First-principles data

Calculations on RbKLaYO4 (P2/m) with TASK (remark: doubtful) yield a CBM effective mass of 0.73 m_0.
Calculations on In4GaN5 (Imm2) with r2SCAN (remark: doubtful: the gap is so narrow that the bands may be crossed or inverted) yield a calculated lowest direct bandgap of 0.118 eV. Experimentally, Ga0.2In0.8N (alloy, P63mc) has a band gap of 0.98 eV (film, 10 K, photoluminescence).
With rVV10, we obtain for SnGeO3 (R-3) a formation enthalpy of -1.63 eV atom⁻¹.
Calculations on IrPt (Pmma) with HSE06 yield a formation enthalpy of 0.23 eV atom⁻¹.
With AM05, we obtain for V4CN (P-3m1) (with the lattice vectors of Ta4CN) a calculated bandgap of 0.00 eV.
Calculations on MnCo4Ga3 (R-3m) (-3.6% biaxial strain in the (0001) plane, other dimensions held) with r2SCAN (remark: without LO-TO splitting) yield a maximum zone-center phonon frequency (no LO-TO splitting) of 325 cm⁻¹.
With mBEEF, we obtain for Sc3AlN4 (I4/mmm) (+0.5% (001) biaxial strain) a strain-induced change in total energy of 0.764 meV atom⁻¹ and a half-trace of the in-plane stress tensor (compression negative) of 2.012 GPa.
With PET-MAD-S 1.6 (machine-learned potential), we obtain for Ba2CuO3 (Immm) (ε_[001] = -1%, uniaxial) a strain-induced change in total energy of 0.587 meV atom⁻¹ and a uniaxial normal stress (compression negative) of -1.121 GPa.
With PBEsol, we obtain for GaAl2B2N5 (R3m) an elastic tensor component C13 of 96.66 GPa, an elastic tensor component C33 of 617.0 GPa, an elastic tensor component C44 of 108.4 GPa, a Hill-averaged Poisson ratio of 0.288, a Vickers hardness predicted by an empirical model of 17.66 GPa and a polycrystalline P-wave velocity of 9.828 km s⁻¹.
With HSE06+D3(BJ), we obtain for WSSe (R3m) (+1.5% biaxial strain in the (0001) plane, other dimensions held) a calculated bandgap of 1.26 eV. As measured, WSSe (R3m) has an optical gap of 1.77 eV (film, 1 layer, 295 K, micro-photoluminescence peak).
Calculations on MgZnSe2 (R3m) with HSE06 yield a calculated bandgap of 2.74 eV.
With rev-vdW-DF2, we obtain for PtPd (I41/amd) an average volume per atom of 15.2 A^3/atom.
Calculations on Cs2P2SO5 (Imm2) with PBEsol yield an average volume per atom of 23.4 A^3/atom.
With LDA, we obtain for AgCuCl6 (R-3) a compression modulus of 35 GPa.
With optPBE-vdW, we obtain for BaCd2O3 (P-3m1) (with the lattice vectors of SrCd2O3) a calculated lowest direct bandgap of 1.273 eV.
Calculations on La3LuS4TeSe (P1) with r2SCAN yield a maximum zone-centre phonon frequency ω_max of the modelled cell of 304.8 cm⁻¹ and a mixing enthalpy with respect to C2/m Lu4S4TeSe and C2/m La4S4TeSe of 22.66 meV atom⁻¹.
Calculations on Y2SeS2 (C2/m) with PET-OMat-S (machine-learned potential) yield a compression modulus of 47 GPa.
With r2SCAN, we obtain for CoRh2Zn (Cmmm) (with the lattice vectors of IrRh2Zn) (remark: doubtful) a minimum optical phonon frequency ω_min at the Γ point (imaginary modes negative) of 52.93 cm⁻¹.
Calculations on VFe4AlSi2 (R-3m) with HSE06 (remark: without LO-TO splitting) yield a maximum zone-center phonon frequency (no LO-TO splitting) of 407 cm⁻¹.
Calculations on Cu2MnSnSSe3 (Cm) with LDA yield an average DOS within approximately ±0.2 eV of the Fermi level of 0.159 states/eV per atom, a DOS spin polarization near EF of 19.96 % and a largest on-site spin moment of 4.032 μ_B.
Calculations on LuAlTa2O8 (Imm2) with PBEsol yield a formation enthalpy of -3.08 eV atom⁻¹.
With r2SCAN+SOC, we obtain for RbLiBr2 (Immm) (ε_[100] = +0.75%, uniaxial) a strain-induced change in total energy of 0.128 meV atom⁻¹ and a uniaxial normal stress (compression negative) of 0.174 GPa.
With OFR2, we obtain for CrSe (P63/mmc) (remark: not the ground state) a calculated bandgap of 0.00 eV.
Calculations on Al3BN2P2 (P-4m2) (P = 12 GPa) with HSE06 yield a calculated lowest direct bandgap of 1.109 eV.